Simulation summary

4H-germanium carbide (space group P6$_3$mc) (+1% (0001) biaxial strain) was studied in MACE-MPA-0 (machine-learned potential), where its cell volume per atom equals 12.6 Å^3/atom.
NdYCr6 (space group R3m) was studied in PBE, where its cell volume per atom equals 16.2 Å^3/atom.
Within SevenNet-0 (machine-learned potential), orthorhombic tantalum(V) oxide (space group Pmmn) (+2.4% (001) biaxial strain) is found to have an E$_{strain}$ of 25.29 meV/atom and a mean in-plane normal stress in the tension-positive convention of 11.31 GPa.
Within PBE, orthorhombic TiHfSrBaO$_6$ (space group Pmmm) (+1.5% [001] uniaxial strain, lateral dimensions fixed) (remark: doubtful: the result may have an error that comes from the set-up or the analysis) is found to have an average electron effective mass of 0.69 m0.
monoclinic scandium tantalum niobium oxide (Sc$_2$TaNbO$_8$) (space group C2) was studied in LAK, where its average electron effective mass equals 2.28 m0.
Ga4Al4Sb3As5 (space group Pm) was studied in PBEsol, where its mean bond length between the Sb site and its 4 nearest neighbours equals 2.611 angstrom.
rhombohedral Tl$_3$SbTe$_3$ (space group R3m) was studied in rSCAN (remark: doubtful), where its average electron effective mass equals 0.21 m0.
alpha-B (space group R-3m) (+0.75% uniaxial strain along [1-100]) was studied in PBEsol, where its E$_{strain}$ equals 0.357 meV/atom and its uniaxial stress (+ tensile, − compressive) equals 3.278 GPa.
Within MACE-MPA-0 (machine-learned potential), tetragonal SnSiO$_4$ (space group I4$_1$md) ([001] axis strained uniaxially by -0.5%) is found to have an E$_{strain}$ of 0.346 meV/atom and a uniaxial stress (+ tensile, − compressive) of -2.147 GPa.
Within PBE, trigonal gallium aluminum arsenide (Ga$_5$AlAs$_6$) (space group P3m1) ([1$\bar{1}$00] axis strained uniaxially by +0.8%) is found to have a cell volume per atom of 24.0 Å^3/atom.
rhombohedral scandium indium aluminum nitride (Sc$_2$InAl$_2$N$_5$) (space group R$\bar{3}$m) was studied in PBE (remark: doubtful: it includes the strain energy of another functional's geometry), where its ΔE$_f$ equals -1.29 eV atom⁻¹.
Within PBE+D3(BJ), monoclinic MoWS$_2$Se$_2$ (space group Pm) ([100] axis strained uniaxially by +1.5%) is found to have an a of 5.660 angstrom, a b-axis lattice constant of 3.210 angstrom, a c-axis length of 6.437 angstrom, a ρ$_{calc}$ of 7.446 g/cm³, an average nearest-neighbour interatomic distance of 2.448 angstrom and a minimum distance from W to its nearest neighbors of 2.409 angstrom.
tetragonal scandium silver carbide (ScAgC$_2$) (space group P4/nmm) (pressurized to 2 GPa) was studied in PBE, where its ΔV/V$_0$ equals -1.609 %.
monoclinic Mo$_2$W$_2$S$_3$Se$_5$ (space group Pm) (+1.2% (001) biaxial strain) was studied in GFN1-xTB (tight binding), where its average electron effective mass equals 0.84 m0.
An ultrathin sheet of tin platinum sulfide (SnPtS$_4$) was studied in SCAN, where its orientationally averaged effective hole mass (harmonic average) equals 0.487 m0.
tetragonal copper(II) oxide (space group P4$_2$/mmc) was studied in PBE, where its lowest zone-centre optic mode frequency (negative when imaginary) equals 175.8 1/cm.
Within PBE+D3(BJ), tetragonal calcium mercury chloride (CaHgCl$_4$) (space group P$\bar{4}$m2) is found to have a cell volume per atom of 25.7 Å^3/atom.
Within PBEsol, tetragonal vanadium manganese phosphide (VMnP) (space group P4/nmm) (+2% (110) biaxial strain) is found to have an electronic density of states near the Fermi level (within about 0.2 eV) of 0.818 states/eV per atom, a spin polarisation near the Fermi level of -25.44 % and a maximum spin magnetic moment on a single atom of 1.573 μ_B.
rhombohedral zirconium titanium nitride (Zr$_2$Ti$_3$N$_5$) (space group R$\bar{3}$m) ([1$\bar{1}$00] axis strained uniaxially by -2%) was studied in PBE, where its electronic density of states near the Fermi level (within about 0.2 eV) equals 0.410 states/eV per atom, its E$_{strain}$ equals 4.997 meV/atom and its uniaxial stress (+ tensile, − compressive) equals -7.525 GPa.
orthorhombic lithium copper oxide (LiCuO$_2$) (space group Cmcm) was studied in PBE (remark: doubtful: it includes the strain energy of another functional's geometry), where its ΔE$_f$ equals -1.05 eV atom⁻¹.
Within LDA, α-boron suboxide ([0001] axis strained uniaxially by -3%) is found to have a calculated energy gap of 1.98 eV.
Li2H2OS (space group Pm) was studied in PBEsol (remark: doubtful), where its orientationally averaged effective hole mass (harmonic average) equals 0.737 m0.
Within PBEsol, rhombohedral copper gold zinc germanide (CuAuZn$_2$Ge$_2$) (space group R3m) (-3% [0001] uniaxial strain, lateral dimensions fixed) is found to have a calculated energy gap of 0.00 eV.
Within PET-OMAD-S (machine-learned potential), cubic NbTl$_6$AsSe$_8$ (space group P$\bar{4}$3m) (-2% (001) biaxial strain) is found to have a cell volume per atom of 28.2 Å^3/atom.
tetragonal niobium tantalum carbide (NbTaC$_2$) (space group P4/mmm) was studied in r2SCAN, where its incompressibility equals 325 GPa.
Within PBE, calcite-type vanadium borate ((0001)-plane biaxial strain: +1%, cell clamped out of plane) is found to have a magnetic moment of 0.40 μB per atom. In the lab, unstrained VBO3 (R-3c) shows a saturation moment per atom of 0.362 μB (single crystal, static magnetisation).
Within PBEsol, hexagonal scandium titanium indium carbide (ScTiInC) (space group P$\bar{6}$m2) is found to have an electronic density of states near the Fermi level (within about 0.2 eV) of 0.615 states/eV per atom.
Within GFN1-xTB (tight binding), willemite-II silicon nitride is found to have a cell volume per atom of 10.4 Å^3/atom. As measured, Si3N4 (P63/m) has a volume of 10.42 Å³/atom (diffraction).
cubic Li-Mg-Cd compound Li$_2$MgCd (space group Fm$\bar{3}$m) was studied in PET-MAD-S 1.6 (machine-learned potential), where its lowest zone-centre optic mode frequency (negative when imaginary) equals 132.3 1/cm.
Within PBEsol, trigonal gallium aluminum arsenide (GaAlAs$_2$) (space group P3m1) (keeping the GaAlP$_2$ lattice) is found to have a c$_{33}$ of 205.9 GPa, a c$_{44}$ of 29.56 GPa, a polycrystalline Poisson's ratio ν (Hill average) of 0.350, a polycrystalline P-wave velocity of 5.736 km/s, a transverse acoustic velocity v$_T$ in polycrystalline form of 2.754 km/s and a θ$_D$^el of 337.9 K.
Within HSE03, cubic cesium lithium indium chloride (Cs$_2$LiInCl$_6$) (space group Fm$\bar{3}$m) (pressurized to 1.5 GPa) is found to have a calculated minimum direct band gap of 3.964 eV.
TiCd (space group R-3m) was studied in MACE-MPA-0 (machine-learned potential), where its ΔE$_f$ equals 0.12 eV atom⁻¹.